{"compound": "In2AlSb3", "space_group": "Cmc21", "method": "r2SCAN+rVV10", "volume [Å³ per atom]": 32.6}
{"compound": "Bi2 Cu2 O4 Pb2 Se1 Te1", "space_group": "Pmma, No. 51", "method": "r2SCAN+rVV10", "volume [Å³ per atom]": 18.7}
{"compound": "Cl6 Gd1 La17 O24", "space_group": "P1, No. 1", "method": "r²SCAN", "volume [Å³ per atom]": 20.0}
{"compound": "B4 Cr5", "space_group": "P42/mmc, No. 131", "method": "r²SCAN", "volume [Å³ per atom]": 8.7}
{"compound": "Ge2 Na1 O5 Rb1", "space_group": "P21/c, No. 14", "method": "HSE06", "volume [Å³ per atom]": 16.7}
{"compound": "Lu4 N5 Sc1", "space_group": "I4/m, No. 87", "method": "r²SCAN", "volume [Å³ per atom]": 13.0}
{"compound": "Hf9 N32 Y20", "space_group": "R32, No. 155", "method": "HSE06", "volume [Å³ per atom]": 14.1}
{"compound": "Na7C18(BH4)3", "space_group": "P3m1, No. 156", "method": "r2SCAN+rVV10", "volume [Å³ per atom]": 10.3}
{"compound": "Au6 Li1 Ni1", "space_group": "Pmmm, No. 47", "method": "r²SCAN", "volume [Å³ per atom]": 16.1}
{"compound": "Cs1 In1 O8 W2", "space_group": "P-3m1, No. 164", "method": "r²SCAN", "volume [Å³ per atom]": 20.4}
{"compound": "Cd1 Sb1 Sc1 Te1", "space_group": "P4/mmm, No. 123", "method": "r2SCAN+rVV10", "volume [Å³ per atom]": 26.6}
{"compound": "α-Ti(HPO4)2·H2O", "method": "r2SCAN+rVV10", "volume [Å³ per atom]": 9.8, "expt.": "volume = 10.18 Å³/atom (diffraction)"}